Hg₃BeTe₃S (space group #160); r2SCAN meta-GGA; heat of formation -0.3 eV atom⁻¹
W₂HfN₃ (space group #11); mBEEF; density of electronic states g(E) within roughly 0.4 eV on either side of the Fermi level 0.275 states/eV per atom
Pt₇V₆ (space group #166); DFT (PBEsol); net magnetization 0.3 μB per atom
IGZO (InGaZnO₄) (space group #160), +1.5% biaxial (10-10) strain at constant perpendicular cell length; DFT (PBEsol) (remark: doubtful); harmonic average of the effective mass of holes over crystal directions 0.994 mₑ
Au₃Sc₂Y (space group #123); WC; optical reflectivity at a wavelength of 589 nm 37.99 %; n at 589 nm 1.600; imaginary refractive index (589 nm) 1.887; n at 193 nm 1.427; imaginary refractive index (193 nm) 2.385
Cu₂Rh₅ (space group #71), under uniaxial strain of -2.4% in the [001] direction; r2SCAN meta-GGA (remark: doubtful: the average over energy may be far from the value at the Fermi level itself, and can even change the other way); density of electronic states g(E) within roughly 0.2 eV on either side of the Fermi level 1.254 states/eV per atom
In₃Zn₅La₂ (space group #115); DFT (PBEsol); frequency of the lowest Γ-point optical mode (negative values denote imaginary frequencies) 30.03 cm^-1
AlCo₇ (space group #225), biaxial ε∥ = +1.5%, (001) plane; AM05; density of electronic states g(E) within roughly 0.2 eV on either side of the Fermi level 1.452 states/eV per atom; DOS spin polarization near EF -51.49 %; maximum atom-resolved spin moment 1.372 μ_B; strain energy per atom 3.442 meV per atom; ⟨σ∥⟩ (tension positive) 3.248 GPa
GaAu₃Mn (space group #11), ferromagnetic (010) sheets with alternating magnetization; DFT (PBEsol); cell volume per atom 16 Å3/atom
C₇H₅Br₂NO₂ (space group #2), P = 3 GPa; r2SCAN+D3(BJ)-ATM; cell volume per atom 10 Å3/atom [experiment: C7H5Br2NO2 (P-1) at ambient pressure: volume 12.35 Å³/atom (293 K, diffraction)]
UNi4Zn (space group F-43m), +0.8% biaxial strain in the (001) plane; r2SCAN meta-GGA; density of electronic states g(E) within roughly 0.2 eV on either side of the Fermi level 0.931 states/eV per atom; strain energy per atom 1.137 meV per atom; ⟨σ∥⟩ (tension positive) 1.861 GPa
Ta4NbW5 (space group P4/mmm); HSE06 hybrid DFT; theoretical energy band gap 0.0 eV
Sb₂S₂Se (space group #71); HSE06 hybrid DFT (remark: doubtful); theoretical minimum direct band gap 0.339 eV; median energy of optical transitions 2.184 eV [experiment: Sb2S2Se (alloy, Pnma): band gap 1.42 eV (film, optical transmission)]
MnBeTe₂ (space group #122); HSE06 hybrid DFT; optical absorption threshold at 10 per micron 3.222 eV; optical reflectivity at a wavelength of 589 nm 22.18 %; n at 589 nm 2.780; imaginary refractive index (589 nm) 0.000; n at 193 nm 2.589; imaginary refractive index (193 nm) 2.106
VSn2Se6 (space group C2/m); PBEsol+DMFT; long-time d-shell moment in the paramagnet (maximum over sites) 1.276 μ_B; max. d-shell μ_inst 2.071 μ_B; QP mass enhancement 2.050
Te₄As₃PS₂ (space group #8); r2SCAN-L; theoretical minimum direct band gap 0.538 eV
Be₅Cd₂S₇ (space group #160); PET-OMat-S (machine-learned potential); cell volume per atom 17 Å3/atom
V₂ZrBaO₈ (space group #164); MS2 (remark: doubtful: it includes the strain energy of another functional's geometry); heat of formation -2.9 eV atom⁻¹
Bi₃Cd₄Cs (space group #123), under uniaxial strain of +2.4% in the [110] direction; AM05; density of electronic states g(E) within roughly 0.2 eV on either side of the Fermi level 0.195 states/eV per atom
CrGeO4 (space group P-421m); HSE06 hybrid DFT; maximum atom-resolved spin moment 2.097 μ_B
C₈H₃₂N₄O₁₆P₄ (space group #82), P = 2 GPa; rVV10; electron effective mass 1.10 mₑ
Au9AlSn2 (space group P4/mmm); DFT (PBEsol); cell volume per atom 18 Å3/atom
RhCoCuF₆ (space group #149); HSE06 hybrid DFT; maximum atom-resolved spin moment 2.641 μ_B
CuAuLi8 (space group I41/a); HSE06 hybrid DFT; theoretical energy band gap 0.0 eV
perfluoropentacene (C₂₂F₁₄) (space group #12), P = 2 GPa; rVV10; frequency of the lowest Γ-point optical mode (negative values denote imaginary frequencies) 26.47 cm^-1
Nb3Ru (space group Pm-3n), -1% uniaxial strain along [111]; r2SCAN+rVV10; density of electronic states g(E) within roughly 0.2 eV on either side of the Fermi level 0.662 states/eV per atom; strain energy per atom 0.873 meV per atom; applied uniaxial stress (σ > 0 for tension) -1.656 GPa
Pt₉FeMn₂ (space group #164); r2SCAN+rVV10; cell volume per atom 15 Å3/atom
NbGaCa₂O₆ (space group #87); MACE-MPA-0 (machine-learned potential); heat of formation -2.8 eV atom⁻¹
CO2 (space group Pa-3), at 8 GPa; HSE06+D3; cell volume per atom 11 Å3/atom [experiment: CO2 (Pa-3) at ambient pressure: volume 14.82 Å³/atom (150 K, diffraction)]
ZnMgRu₂Cr (space group #59), +2.25% biaxial (100) strain at constant perpendicular cell length; r2SCAN+SOC; density of electronic states g(E) within roughly 0.4 eV on either side of the Fermi level 0.695 states/eV per atom
Al₂Ni₃PdHf₂ (space group #156), under uniaxial strain of -0.5% in the [11-20] direction; r2SCAN meta-GGA; cell volume per atom 15 Å3/atom
SrRh2Se6 (space group P-31m); r2SCAN meta-GGA; density of electronic states g(E) within roughly 0.2 eV on either side of the Fermi level 0.397 states/eV per atom; arithmetic mean of the Voigt and Reuss shear moduli 22.86 GPa; E_Hill 62.23 GPa; elastic modulus C11 116.6 GPa; elastic modulus C12 68.91 GPa; elastic modulus C13 51.99 GPa